Formula, Symmetry, Case, lab value, Functional, Remark, Result
ferroselite (FeSe2), -, uniaxial [001] strain of +1%, unstrained FeSe2 (Pnnm): band gap = 0.9 eV, HSEsol, -, calculated E_gap 1.52 eV
epsilon-H2Ti, -, -, -, DFT-PBEsol, doubtful, ⟨vF⟩ 2.334 10⁵ m/s
LiMgPtSn, F-43m, -, -, DFT (r2SCAN), -, N(E) within ~0.2 eV of EF 0.257 states/eV per atom; ⟨vF⟩ 10.22 10⁵ m/s
antifluorite Rb2S, Fm-3m, pressurized to 4 GPa, Rb2S (Fm-3m) at ambient pressure: volume = 37.31 Å³/atom (diffraction), PET-MAD-S 1.6+D3(BJ) (machine-learned potential), -, volume 32.6 Å³ per atom
rock-salt CsCl, Fm-3m, -, "CsCl (Pm-3m): highest zone-centre phonon = 101 cm⁻¹ (film, far-infrared transmission)", DFT-PBE, without LO-TO splitting, ω_max(Γ) 87 cm^-1
AuGeZn2, F-43m, -, -, DFT-PBEsol, -, volume 16.4 Å³ per atom
As3Ga2In, I-4m2, -, -, DFT-PBE, -, enthalpy of formation -0.30 eV atom⁻¹
O4SiTi, I-4m2, -, -, DFT-PBEsol, -, long-wavelength refractive index n∞ averaged over polarisation directions 2.241; double refraction (ne − no) 0.067
alpha-alane (AlH3), -, pressurized to 4.5 GPa, -, DFT-PBEsol, -, C33 150.9 GPa; C44 68.54 GPa; polycrystalline Poisson's ratio ν (Hill average) 0.136; longitudinal sound speed in the polycrystalline material 8.895 km/s; polycrystalline shear wave velocity 5.774 km/s; Debye temperature from elastic constants 973.2 K
wurtzite OZn, -, pressurized to 12 GPa, "OZn (P63mc) at ambient pressure: Poisson's ratio = 0.35, longitudinal speed of sound = 6.33 km/s, Debye temperature = 440 K (calorimetric, adiabatic calorimetry below 20 K); OZn (hexagonal, P63mc) at ambient pressure: C44 = 42.47 GPa (single crystal, 298 K); OZn (wurtzite, P63mc) at ambient pressure: C33 = 213.8 GPa, transverse speed of sound = 2.857 km/s (single crystal, 298 K, Hill average from single-crystal constants, ultrasonic pulse)", DFT-PBEsol, -, C33 252.2 GPa; C44 25.92 GPa; polycrystalline Poisson's ratio ν (Hill average) 0.432; longitudinal sound speed in the polycrystalline material 6.205 km/s; polycrystalline shear wave velocity 2.153 km/s; Debye temperature from elastic constants 327.7 K
AlCuTi2, I4/mmm, -, -, EAM (force field), without LO-TO splitting, ω_max(Γ) 310 cm^-1
2H-CSi, -, starting prototype: wurtzite, "CSi (β, cubic, F-43m): formation enthalpy = -0.338 eV/atom (298 K)", DFT (LDA), doubtful: it includes the strain energy of another functional's geometry, enthalpy of formation -0.29 eV atom⁻¹
A-type La2O3, -, pressurized to 4 GPa, -, PET-OMAD-S (machine-learned potential), doubtful: it relaxed to a cell whose proportions differ from the given one's by over 8%, shear modulus (VRH average) 102.5 GPa; VRH-averaged elastic modulus E 256.9 GPa; C11 438.2 GPa; C12 90.95 GPa; C13 95.73 GPa; C33 209.8 GPa
HgZn2S3, I-4m2, -, -, DFT-PBEsol, -, C13 62.19 GPa; C33 95.78 GPa; C44 36.04 GPa; polycrystalline Poisson's ratio ν (Hill average) 0.339; longitudinal sound speed in the polycrystalline material 4.366 km/s; polycrystalline shear wave velocity 2.154 km/s
wurtzite CdS, -, (0001) in-plane biaxial strain of +1%, "unstrained CdS (P63mc): thermal conductivity = 20 W/(m K) (283 K, handbook value), thermal conductivity = 20 W/(m K) (along c, 300 K); unstrained CdS (greenockite, P63mc): thermal conductivity = 14 W/(m K) (in the basal plane)", DFT-PBEsol, -, "lowest ω_opt(Γ) (< 0 if imaginary) 44.92 cm^-1; κl,avg (300 K) 14.46 W/(m K); κL (⊥ c, 300 K) 14.52 W/(m K); lattice contribution to the c-axis thermal conductivity at 300 K 14.35 W/(m K); isotopically pure lattice thermal conductivity κ_pure at 300 K, averaged over x, y and z 15.21 W/(m K)"
hafnon (HfO4Si), -, -, volume = 10.73 Å³/atom (diffraction), DFT (LDA), -, volume 10.5 Å³ per atom